cobalt(II) aluminate spinel by r2SCANh => volume 9.4 Å³/atom
Ca$_{4}$AuSb$_{2}$ in I$\bar{4}$2d by DFT (r2SCAN) => volume 29.4 Å³/atom
Cu2GeO3 in Cc by hybrid DFT (HSE06) => volume 12.9 Å³/atom
Ni$_{10}$CuZn$_{7}$TlTe$_{2}$ in I4mm by DFT (r2SCAN) => volume 14.2 Å³/atom
Ba2(PO4)I in P21/c by r2SCAN+rVV10 => volume 21.9 Å³/atom
YAlS$_{3}$ in C2/c by r2SCAN+rVV10 => volume 22.4 Å³/atom
AlB$_{3}$O$_{6}$ (aluminium metaborate) in P2$_{1}$/c by r2SCAN+rVV10 => volume 9.1 Å³/atom
TaNiPd$_{4}$Au$_{4}$ in Amm2 by DFT (r2SCAN) => volume 15.7 Å³/atom
Mg$_{3}$CdZn$_{2}$As$_{4}$ in P4$_{2}$mc by DFT (r2SCAN) => volume 22.8 Å³/atom
YPt$_{8}$ in I4/mmm by DFT (r2SCAN) => volume 16.1 Å³/atom
Al$_{2}$S$_{3}$ (dialuminum trisulfide) in R32 by vdW-DF3-opt2 => volume 20.3 Å³/atom
Ba$_{5}$Ge$_{3}$ in P4/ncc by DFT (PBEsol) => volume 36.1 Å³/atom; vs observed: volume 37.54 Å³/atom (298 K, diffraction)